Calculated properties

crystal, space group, case, theory, remark, result, experiment
Fe3 Mn1, P-6m2, "neutral vacancy on the iron sublattice (VFe) (next to 12 Fe), calculated in a cell of 36 atoms", DFT-LDA, -, average displacement of first-nearest-neighbor atoms away from the defect site -0.008 Å; max. displacement of host atoms 0.028 Å, -
Ge1 I2 Y2, R-3m, "freestanding sheet, thickness of 3 layers", DFT-LDA, doubtful: the gap is so narrow that the bands may be crossed or inverted, calculated Eg (direct) 0.403 eV, -
MgCr2O4, I41/amd, -, PBEsol+U, -, largest local magnetic moment (spin contribution) 2.750 Bohr magnetons, "ordered moment 2.08 μB (for Cr, neutron diffraction)"
HfNiSi2, Pmn21, -, DFT (PBEsol), -, V/N 13.8 A^3/atom, -